We ran MACE-MPA-0 (machine-learned potential) on CaTiO₂Te in P4/mmm, No. 123 and found that its lowest optical phonon frequency at Γ (imaginary shown as negative) is -444.8 1/cm. We ran DFT-LDA on ordered Mg₀.₇₅Zn₀.₂₅O in Pm3̄m, No. 221 (biaxially strained by -1% in the (001) plane) (remark: doubtful) and found that its lowest optical phonon frequency at Γ (imaginary shown as negative) is 182.0 1/cm. When YSc2N3 in P-3m1 is calculated with DFT (PBEsol), the lowest optical phonon frequency at Γ (imaginary shown as negative) is 152.6 1/cm. We ran SevenNet-l3i5 (machine-learned potential) on molybdenum phosphide in P6₃/mmc, No. 194 and found that its lowest optical phonon frequency at Γ (imaginary shown as negative) is 109.5 1/cm. We ran MACE-MPA-0 (machine-learned potential) on YSc₂AlN₄ in R3̄m, No. 166 and found that its lowest optical phonon frequency at Γ (imaginary shown as negative) is 125.2 1/cm. When a 2D sheet of WSSe (+1.5% in-plane biaxial strain) is calculated with DFT (PBEsol), the lowest optical phonon frequency at Γ (imaginary shown as negative) is 200.3 1/cm. When CaAuBi in F4̄3m, No. 216 is calculated with DFT (PBEsol), the lowest optical phonon frequency at Γ (imaginary shown as negative) is 92.53 1/cm. We ran PET-MAD-S 1.6 (machine-learned potential) on K4Cd2CS2 in P4/mmm and found that its lowest optical phonon frequency at Γ (imaginary shown as negative) is 18.23 1/cm. When a 2D sheet of SnSSe is calculated with CHGNet 0.3.0 (machine-learned potential), the lowest optical phonon frequency at Γ (imaginary shown as negative) is 97.62 1/cm. We ran DFT (PBEsol) on a 2D sheet of tin monoselenide and found that its lowest optical phonon frequency at Γ (imaginary shown as negative) is 28.35 1/cm. When zinc tin nitride in R3m, No. 160 is calculated with DFT-LDA, the lowest optical phonon frequency at Γ (imaginary shown as negative) is 93.13 1/cm. We ran DFT (PBEsol) on alpha-cobalt in P6₃/mmc, No. 194 and found that its lowest optical phonon frequency at Γ (imaginary shown as negative) is 161.8 1/cm. We ran r2SCAN meta-GGA on ordered In₀.₇₅Sc₀.₂₅N in P3m1, No. 156 and found that its lowest optical phonon frequency at Γ (imaginary shown as negative) is 68.08 1/cm. We ran DFT-LDA on rock salt zinc(II) oxide (biaxially strained by +1% in the (001) plane) and found that its lowest optical phonon frequency at Γ (imaginary shown as negative) is 208.7 1/cm. We ran SevenNet-l3i5 (machine-learned potential) on MgZnSi2O6 in R3 and found that its lowest optical phonon frequency at Γ (imaginary shown as negative) is 152.5 1/cm. When WZ aluminum arsenide is calculated with CHGNet 0.3.0 (machine-learned potential), the lowest optical phonon frequency at Γ (imaginary shown as negative) is 53.01 1/cm. We ran DFT (PBE) on copper indium diselenide in P6₃/mmc, No. 194 and found that its lowest optical phonon frequency at Γ (imaginary shown as negative) is 10.61 1/cm. When wurtzite ZnS in P63mc (+2.4% uniaxial strain along [11-20]) is calculated with DFT (PBEsol), the lowest optical phonon frequency at Γ (imaginary shown as negative) is 67.57 1/cm. We ran RPBE on half-Heusler ScAuSn in F4̄3m, No. 216 and found that its lowest optical phonon frequency at Γ (imaginary shown as negative) is 140.9 1/cm. When AgInTe2 in P-4m2 (at 1 GPa) is calculated with DFT (PBE), the lowest optical phonon frequency at Γ (imaginary shown as negative) is 29.17 1/cm. When Bi5SbTe6 in P3m1 is calculated with PET-MAD-S 1.6+D3(BJ) (machine-learned potential), the lowest optical phonon frequency at Γ (imaginary shown as negative) is 16.07 1/cm. We ran r2SCAN meta-GGA on fluorite-type nickel disilicide (uniaxial [001] strain of +3%) and found that its lowest optical phonon frequency at Γ (imaginary shown as negative) is 301.4 1/cm. We ran DFT-LDA on AlIn2N3 in P-3m1 and found that its lowest optical phonon frequency at Γ (imaginary shown as negative) is 116.0 1/cm. We ran DFT (PBE) on calcite-type gallium borate and found that its lowest optical phonon frequency at Γ (imaginary shown as negative) is 205.6 1/cm, its mean high-frequency relative permittivity is 3.720, its mean long-wavelength refractive index is 1.929 and its double refraction (ne − no) is -0.117. When InScO₃ in P6₃/mmc, No. 194 is calculated with DFT (PBEsol), the lowest optical phonon frequency at Γ (imaginary shown as negative) is 69.32 1/cm. When In₂ScAlN₄ in Pm, No. 6 is calculated with DFT (PBEsol), the lowest optical phonon frequency at Γ (imaginary shown as negative) is 89.94 1/cm. When α-titanium nitride bromide (uniaxial [001] strain of -3%) is calculated with vdW-DF-C09, the lowest optical phonon frequency at Γ (imaginary shown as negative) is 82.79 1/cm. When a sheet of GaS (+1.6% uniaxial strain in its plane, at right angles to a shortest lattice vector, other dimensions held) is calculated with DFT (PBE), the lowest optical phonon frequency at Γ (imaginary shown as negative) is 68.94 1/cm. We ran MACE-MPA-0 (machine-learned potential) on TaW in Cmmm, No. 65 (-4.5% axial strain along [010] at fixed cross-section) and found that its lowest optical phonon frequency at Γ (imaginary shown as negative) is 132.8 1/cm. When NbWMoSi₆ in Fmm2, No. 42 is calculated with MACE-MPA-0 (machine-learned potential), the lowest optical phonon frequency at Γ (imaginary shown as negative) is 137.8 1/cm. We ran DFT (PBE) on TaNb₂Ru₃ in P4/mmm, No. 123 and found that its lowest optical phonon frequency at Γ (imaginary shown as negative) is -80.07 1/cm. When rutile titania is calculated with r2SCAN meta-GGA, the lowest optical phonon frequency at Γ (imaginary shown as negative) is 77.76 1/cm, the mean high-frequency relative permittivity is 6.997 and the mean long-wavelength refractive index is 2.645. As measured, it has an electronic permittivity of 6.34 (average over crystal directions) and a refractive index of 2.903 (rutile, at 589 nm, higher of two principal indices).